Calculations on AsP11Sr4 (space group P1, No. 1) with GGA-PBEsol (remark: without LO-TO splitting) yield a highest zone-center phonon of 468 cm⁻¹.
With GGA-PBEsol, we obtain for cesium hexafluoroiodate(V) (CsIF6) (space group R-3, No. 148) (+2% equibiaxial strain in (10-10)) (remark: without LO-TO splitting) a highest zone-center phonon of 555 cm⁻¹.
With GGA-PBEsol, we obtain for GaMgPd2 (space group Fm-3m, No. 225) (remark: without LO-TO splitting) a highest zone-center phonon of 287 cm⁻¹.
Calculations on Ti4NiAg (space group P4/mmm) with r²SCAN (remark: without LO-TO splitting) yield a highest zone-center phonon of 317 cm⁻¹.
Calculations on TaS2 (space group R-3m) with rVV10 (remark: without LO-TO splitting) yield a highest zone-center phonon of 361 cm⁻¹. When TaS2 (2H, P63/mmc) is measured, the highest zone-centre phonon is 404 cm⁻¹ (single crystal, 300 K, Raman spectroscopy).
With SevenNet-l3i5 (machine-learned potential), we obtain for AuBCa2 (space group R3m, No. 160) (remark: without LO-TO splitting) a highest zone-center phonon of 332 cm⁻¹.
Calculations on CuNiPb2 (space group P-3m1, No. 164) with PET-OMat-S (machine-learned potential) (remark: without LO-TO splitting) yield a highest zone-center phonon of 209 cm⁻¹.
With HSEsol, we obtain for B2 ruthenium monoaluminide (space group Pm-3m, No. 221) (remark: without LO-TO splitting) a highest zone-center phonon of 326 cm⁻¹.
With HSE, we obtain for ZrCoNiSi2 (space group I-4m2) (-2% uniaxial strain along [001]) (remark: without LO-TO splitting) a highest zone-center phonon of 507 cm⁻¹.
With PET-OMAD-S (machine-learned potential), we obtain for C4NbTaV2 (space group Pmmm, No. 47) (remark: without LO-TO splitting) a highest zone-center phonon of 749 cm⁻¹.
Calculations on AuKP2 (space group Cm, No. 8) with MACE-MPA-0 (machine-learned potential) (remark: without LO-TO splitting) yield a highest zone-center phonon of 380 cm⁻¹.
Calculations on Nb2GaAl3 (space group R-3m) with HSE (remark: without LO-TO splitting) yield a highest zone-center phonon of 539 cm⁻¹.
Calculations on CMoSiW (space group Pmm2, No. 25) with PET-MAD-S 1.6 (machine-learned potential) (remark: without LO-TO splitting) yield a highest zone-center phonon of 544 cm⁻¹.
With GGA-PBEsol, we obtain for C4HfZr3 (space group Cm, No. 8) (lattice fixed to that of HfZr3B4) (remark: without LO-TO splitting) a highest zone-center phonon of 517 cm⁻¹.
With GGA-PBEsol, we obtain for LaNNiSi (space group P4/nmm, No. 129) (remark: without LO-TO splitting) a highest zone-center phonon of 742 cm⁻¹.
With GGA-PBEsol, we obtain for Mn3Al2Sn (space group P-3m1) (remark: without LO-TO splitting) a highest zone-center phonon of 311 cm⁻¹.
With PET-OMat-S (machine-learned potential), we obtain for AlGe2LaTi (space group I-4m2, No. 119) (remark: without LO-TO splitting) a highest zone-center phonon of 289 cm⁻¹.
With LDA, we obtain for α-germanium(II) telluride (space group R3m, No. 160) (under uniaxial strain of -0.5% in the [1-100] direction) (remark: without LO-TO splitting) a highest zone-center phonon of 137 cm⁻¹. In experiments on unstrained GeTe (rhombohedral, R3m), the highest zone-centre phonon is 122 cm⁻¹ (A1 mode, Raman).
With HSE12s, we obtain for Al2Mo (space group Cmmm, No. 65) (remark: without LO-TO splitting) a highest zone-center phonon of 427 cm⁻¹.
Calculations on Cd2Hg3Te5 (space group R3m) with Stillinger-Weber (force field) (remark: without LO-TO splitting) yield a highest zone-center phonon of 198 cm⁻¹.
Calculations on AgGaSSe (space group I212121) with GGA-PBEsol (remark: without LO-TO splitting) yield a highest zone-center phonon of 334 cm⁻¹.
Calculations on Mo3Nb2W (space group Cmm2, No. 35) with PET-OMAD-S (machine-learned potential) (remark: without LO-TO splitting) yield a highest zone-center phonon of 247 cm⁻¹.